Simulation summary

Au3Zn (Pm-3m) / DFT-r2SCAN / mean atomic volume 16.7 Å³ per atom [lab value: Au3Zn (Cmce): volume 16.26 Å³/atom (diffraction)]
AuSn₅P₄ (I4/mmm) / PET-OMat-S (machine-learned potential) / mean atomic volume 22.4 Å³ per atom
CaMgP2Te5Se (P1) / HSE06+D3 / mean atomic volume 31.1 Å³ per atom
rocksalt ScSe (Fm3̄m) / DFT-PBEsol / mean atomic volume 19.6 Å³ per atom [lab value: volume 20.09 Å³/atom (diffraction)]